Simulation summary

r²SCAN gives tetragonal Rh<sub>17</sub>Ge<sub>22</sub> [No. 122] a calculated energy gap of 0.0 eV. HSE predicts that orthorhombic SrPbO3 [Pnma] has a calculated energy gap of 1.4 eV. In the lab, SrPbO3 (Pnma) shows a band gap of 1.76 eV (optical). GW (G0W0@r2SCAN) predicts that GeAs4S8 [F-43m] has a calculated energy gap of 1.5 eV. r2SCAN+U gives Yb3Fe5O12 [Ia-3d] a calculated energy gap of 0.5 eV. r²SCAN predicts that Hf6CrBi2 [P-62m] has a calculated energy gap of 0.0 eV. HSE predicts that LaAgSe2 [P21/c] has a calculated energy gap of 1.8 eV. r²SCAN predicts that triclinic AuCaF<sub>5</sub> [No. 2] has a calculated energy gap of 3.0 eV. HSE gives C12H20N2O2 [C2/c] a calculated energy gap of 3.3 eV.